Simulation summary

## Se1 Te1 W1 [P-6m2], substitutional Bi on the W site (Bi_W) (next to 6 Te), -0.5% (0001) epitaxial strain, dopant fraction 1/8
optB88-vdW results
remark: doubtful: it includes the strain energy of another functional's geometry
energy of substitution: 2.10 eV

## Na3 Sn1, (100) thin film, ≈10 Å thick, Na → Cd substitution at the outermost Na sites
PBEsol results
remark: doubtful
D(E) averaged from about 0.2 eV below to about 0.2 eV above E_F: 0.345 states/eV per atom

## antifluorite K2Se [Fm-3m], (1 1 1) face, 12.9 Å thick film
HSE06@PBE results
ionization potential (IP): 4.02 eV

## C6 Nb1 Si5 [P3m1], neutral C-site vacancy (V_C) (site 2 of 6), cell size N_atoms = 48
PBE results
D(E) averaged from about 0.4 eV below to about 0.4 eV above E_F: 0.230 states/eV per atom

## ilmenite-type MgSnO3 [R-3], (0001) surface, 4.6 Å film
SevenNet-l3i5 (machine-learned potential) results
surface energy per unit area: 0.81 J m-2

## zinc-blende HgTe
PBE0 results
calculated VBM–CBM gap: 0.00 eV
experiment: band gap 0 eV (a semimetal, at an unstated temperature)

## Sb4Se3Te3 [Cm], sheet, 2 layers
HSE06@PBE results
remark: doubtful
CBM depth below vacuum: 4.16 eV

## N2 Nb1 Ta1 [P-6m2]
PET-OMat-S (machine-learned potential) results
remark: without LO-TO splitting
ω_max(Γ): 623 cm-1

## molysite (FeCl3) [R-3], 2D sheet, 2 layers thick
optB88-vdW results
remark: not the ground state
cleavage energy E_cl: 0.31 J m-2

## As1 Bi1 Se2 Te1 [R3m], 2D sheet, 3 layers thick
HSE06@PBE results
calculated minimum direct band gap: 0.830 eV

## Lu2 N5 Sc3 [Immm], (0 1 0) face, 6.9 Å thick film
PBE results
CBM depth below vacuum: 3.13 eV

## YAl3N4 [P3m1], (11-20) surface, 8.2 Å film
PBE results
mean nearest-neighbour distance: 1.909 Å
slab thickness between the outermost nuclei: 7.481 Å
shortest nearest-neighbor distance: 1.800 Å

## N3 V1 W2 [R32]
LDA results
lattice parameter a: 4.854 Å
unit-cell edge length c: 8.301 Å

## Pd1 Pt1 S2 [Pmmm]
PBE results
lattice parameter a: 3.534 Å
lattice constant b: 6.125 Å
unit-cell edge length c: 10.61 Å

## Ge11 Sn1 [P3m1], substitutional Bi on the Ge site (Bi_Ge) (site 10 of 11), 1 out of 44
PET-OMAD-S (machine-learned potential) results
energy of substitution: 0.97 eV

## 1T-HfS2 [P-3m1], sheet, 2 layers
LDA results
CBM depth below vacuum: 5.50 eV

## ZrSe2, sheet
PBEsol results
ionization potential (IP): 5.53 eV

## Al12 Mo1 [Im-3], (0 0 1) face, 7.6 Å thick film
PBE results
workfunction: 4.07 eV

## PtPdZn2 [Pmmm]
PET-MAD-S 1.6 (machine-learned potential) results
lowest optical-branch frequency at the BZ center (negative for an imaginary mode): 98.06 cm-1

## N2 O1 Si2 [Cmc21], (1 1 0) face, 9.4 Å thick film
HSE06@PBE results
calculated minimum direct band gap: 5.283 eV

## Hf3 S8 Zr1 [P-3m1], 2D sheet, 2 layers thick
PBE+D3(BJ) results
CBM depth below vacuum: 5.26 eV

## CoC2N2S2 [C2/m], neutral S vacancy, 28-atom cell
rVV10 results
calculated E_LUMO − E_HOMO: 0.000 eV

## Hf1 O4 Sn1 [P21/c]
GLLB-SC results
calculated minimum direct band gap: 4.786 eV

## Mg1 O2 Zn1 [Cmmm], (0 1 0) face, 11.8 Å thick film
rigid-ion Morse (force field) results
surface energy per unit area: 2.92 J m-2